crystal, symmetry, system, method, remark, result, experimental value
double perovskite strontium nickel molybdate, No. 87, -, r²SCAN, -, ΔEf -2.53 eV atom⁻¹, "formation enthalpy = -2418 kJ/mol (powder, 298.15 K, drop solution calorimetry)"
Y3MgAl, Cmcm, -, GGA-PBEsol, -, density ρ 4.07 g/cm^3; energy relative to competing phases 23 meV/atom; electronic density of states at the Fermi level N(EF) 0.80 per eV per atom, -
NdAl2Ge2, P-3m1, (10-13) surface, r²SCAN+rVV10, -, surface energy σ 0.95 J m-2, -
RuSr3O6, No. 14, -, time-dependent r²SCAN, -, energy loss at the strongest EEL peak by time-dependent density functional theory 32.5 eV, -
PtLuF7, No. 14, -, r²SCAN, -, shear modulus G 36 GPa; modulus of elasticity 90 GPa, -
Sn5Rh3Y2, No. 36, -, "phonons alone in r²SCAN, at 300 K", -, mean free path of conduction electrons at 300 K with the r2SCAN meta-GGA 5.8 nm, -
La2W2O9, P-1, -, r²SCANh, -, high-frequency dielectric constant 4.32; lowest zone-center optical phonon frequency 64 cm^-1; maximum zone-center phonon frequency with LO-TO splitting 939 cm^-1, -
CuAu-ordered In0.5Ga0.5Sb, No. 115, -, r²SCAN, -, bulk modulus B0 48 GPa, -
aluminum sulfide (Al2S3), No. 9, non-spin-polarized, HSEsol, -, calculated Eg 3.43 eV, Al2S3 (wurtzite): band gap = 4.1 eV (298 K)
TiBa7N6, No. 60, -, r²SCAN, -, shear modulus G 23 GPa; modulus of elasticity 61 GPa, -
ReTm3, No. 62, -, r²SCAN, -, cell volume per atom 25.2 Å3/atom, -
vanadium sesquioxide (V2O3), No. 15, -, r²SCAN+DMFT at 600 K with no U on the anions, "as a metal, which may be false", "DMFT optical conductivity integrated up to 0.5 eV, normalized to the band-structure value 55 %; T_vis of a 10 nm metal film from DMFT 71 %; DMFT solar absorptance of a flat metal surface 65 %; DMFT absorption coefficient at 633 nm 21.9 per μm; reflectivity at 633 nm (DMFT) 20 %; calculated paramagnetic bandgap Eg in the dynamical mean-field theory optics calculation 0.0 eV", "optical gap = 0.66 eV (monoclinic, low-temperature insulating phase)"
NaMnVO4, Pnma, -, r²SCAN+U, -, ΔEf -2.33 eV atom⁻¹, -
Mo2MgO4, No. 227, -, "Meep, on r²SCAN+U with the gap of HSE06", -, extinction ratio of the wire-grid polariser at a wavelength of 193 nm 34.4 dB; wire-grid polarizer transmittance at 193 nm 19 %, -
Ho6OsO12, R-3, "gap: own, wavelength: 193, period: 100, width: 30, height: 150", "r²SCAN with the gap of VASP's r²SCAN, with independent particles", -, "n (film, λ = 193 nm) 2.60; extinction coefficient k of the film at 193 nm 0.45", -
Hf4GeSi3, P21/m, -, r²SCAN, -, fraction of the positive contribution to thermal expansion canceled by modes with negative Grüneisen parameters at 300 K (r2SCAN) 0.00 %; r2SCAN full-QHA average linear CTE at 300 K 8.3 ppm/K, -
SnGa4O7, No. 31, -, r²SCAN, -, cell volume per atom 14.6 Å3/atom, -
SnNa2S3, No. 36, -, r²SCAN's bands fitted to HSE06's (with spin-orbit coupling), -, E_CBM − E_VBM of the bands used (HSE06+SOC) 3.04 eV, -
La5SbTe4, No. 139, -, "Eliashberg theory (on r²SCAN's linear response, with PBEsol's spin-orbit correction)", -, "electronic heat capacity coefficient calculated with r2SCAN, after any correction for spin-orbit interaction 18.94 mJ/(mol K²); Tc (anisotropic Eliashberg, r2SCAN, any SOC correction included) 0.0 K; λ 0.36; superconducting Tc within the isotropic approximation to Eliashberg theory 0.0 K; λ × mean-squared phonon energy from r2SCAN (SOC correction included, if any) 43 meV²; α²F-weighted log-average phonon energy from r2SCAN, including any correction for SOC 9.6 meV", -
magnesium fluoride (MgF2), No. 60, -, r²SCAN, -, bulk modulus B0 102 GPa, bulk modulus = 69 GPa (α-PbO2 type)
ordered Mg0.25Cd0.75Se, No. 215, -, r²SCAN+rVV10, -, "BTE-calculated LTC along the a axis at 300 K using r2SCAN 4.73 W m⁻¹ K⁻¹; lattice contribution to the thermal conductivity along b at 300 K (Boltzmann transport, r2SCAN meta-GGA) 4.73 W m⁻¹ K⁻¹; c-axis lattice thermal conductivity at 300 K from the Boltzmann transport equation with r2SCAN 4.73 W m⁻¹ K⁻¹; phonon MFP at 50% of cumulative κL at 300 K from the Boltzmann transport equation with r2SCAN 100.0 nm; mean κ_lat at 300 K with no phonon–isotope scattering (r2SCAN phonon BTE) 4.80 W m⁻¹ K⁻¹; τ_4ph⁻¹/τ_tot⁻¹ for heat-carrying modes (r2SCAN-BTE, T = 300 K) 25.3 %", -
Zr2NiAs, P21/m, -, anisotropic Eliashberg theory in r²SCAN, -, "Tc (anisotropic Eliashberg, r2SCAN, any SOC correction included) 0.1 K", -
delafossite copper gallium oxide, No. 166, -, r²SCAN+U, -, ΔEf -1.60 eV atom⁻¹, -
CuAu-ordered Ga0.5Al0.5N, -, -, HSE, -, net spin moment 0.00 μB per atom, -